Simulation summary

Formula & Symmetry & Case & Functional & Result & observed \\
\hline
Zr2S3Se & - & sheet & PBEsol & mean nearest-neighbor separation 2.564 Å; thickness excluding van der Waals radii 3.067 Å; a 3.662 Å; length of lattice vector b 6.332 Å; average of the 6 shortest interatomic distances from the Zr site 2.581 Å & - \\
LiLa2Ni2 & P4/mbm & - & PBE & volume 22.2 Å³ per atom & - \\
SbAlSe2Te & R3m & - & PBE+D3(BJ) & heat of formation -0.37 eV atom⁻¹ & - \\
PtCuSn2 & Pnnm & +1.5% isotropic strain within the (001) plane & PBE & a 5.374 Å; length of lattice vector b 7.216 Å; c-axis length 4.181 Å; crystal density 10.16 g/cm3; mean nearest-neighbor separation 2.704 Å; minimum distance from Pt to its nearest neighbors 2.687 Å & - \\
ordered Mg0.375Zn0.625O & Cm & -1.5% isotropic strain within the (100) plane & PBEsol & first-shell Zn bond distance (max.) 1.981 Å; εzz (z normal to the (100) plane) 1.588 % & - \\
CdHgS2 & P-4m2 & -1% uniaxial strain along [110] & PBEsol & average transverse strain 0.431 % & - \\
NaLiCrO4 & Cmcm & +2.25% shear strain between [001] and [100] & PET-OMat-S (machine-learned potential) & strain energy per atom 0.532 meV per atom; shear stress 0.568 GPa & - \\
SnSi2N4 & P2_1/m & - & PBEsol & volume 12.3 Å³ per atom & - \\
wurtzite BAs & P6_3mc & -2.4% isotropic strain within the (0001) plane & HSE06@PBE & calculated band gap 1.62 eV & unstrained BAs (zincblende, F-43m): band gap 1.82 eV \\
TiO2 & P6_222 & - & PBEsol & volume 19.8 Å³ per atom & TiO2 (P42/mnm): volume 10.40 Å³/atom (diffraction) \\
Ti8C5 & R-3m & -3.6% isotropic strain within the (0001) plane & RPBE & average DOS within approximately ±0.4 eV of the Fermi level 0.514 states/eV per atom & - \\
ordered K0.5Na0.5HTe & Pm & - & WC & calculated band gap 2.08 eV & - \\